Rb4CdBr6 (R-3c): calculated and measured properties

Lattice constant a
- calculated, r²SCAN: 13.11 Å
- lab: 13.033 Å (diffraction)

Formation energy
- calculated, r2SCAN+rVV10: -1.759 eV/atom
- calculated, r²SCAN: -1.765 eV/atom
- lab: -1920 kJ/mol, or -1.81 eV per atom (formation enthalpy, by solution calorimetry)

Volume
- calculated, r²SCAN: 36.89 Å³/atom
- calculated, r2SCAN+rVV10: 35.46 Å³/atom
- lab: 36.26 Å³/atom (diffraction)

Lattice constant c
- calculated, r²SCAN: 16.36 Å
- lab: 16.268 Å (diffraction)